ordered Ag3OCl0.5Br0.5 in P4/mmm was studied in SevenNet-0 (machine-learned potential), where its energy of formation equals -0.23 eV/atom.
Within DFT (PBEsol), ordered SrHf0.5Ti0.5O3 in Amm2 (remark: without LO-TO splitting) is found to have a top optical phonon of 781 cm-1.
ordered Hf0.5Zr0.5NbN2 in Pmm2 (+2% biaxial strain in (001), no Poisson relaxation) was studied in optB88-vdW, where its density of states within about 0.2 eV of the Fermi level equals 0.449 states/eV per atom.
V2O5 in I4/mmm (at p = 5 GPa) was studied in DFT (PBE), where its density of states within about 0.2 eV of the Fermi level equals 0.294 states/eV per atom.
Within DFT (LDA), zinc-blende GaAs in F-43m (uniaxial strain ε = +3% along [110]) (remark: without LO-TO splitting) is found to have a top optical phonon of 273 cm-1. When unstrained GaAs (F-43m) is measured, the highest zone-centre phonon is 269.1 cm⁻¹ (polycrystal, 295 K, micro-Raman).
ordered CoGe0.5Si0.5 in P2_1 was studied in DFT (PBE), where its density equals 7.787 g/cm³, its mean distance to the nearest neighbour equals 2.340 Å, its lattice constant a equals 4.528 Å, its lattice constant b equals 4.531 Å, its lattice constant c equals 4.544 Å and its β of the conventional cell equals 90.63 °.
Within PET-OMat-S (machine-learned potential), Co3RuGeSi3 in R3 (+1.5% biaxial strain in (0001), no Poisson relaxation) is found to have an energy relative to the unstrained cell of 7.091 meV/atom and a mean in-plane stress, positive in tension of 6.093 GPa.
TlZn2Li in I4/mmm was studied in SevenNet-l3i5 (machine-learned potential), where its lowest optical phonon at the zone centre (negative if imaginary) equals 68.18 cm⁻¹.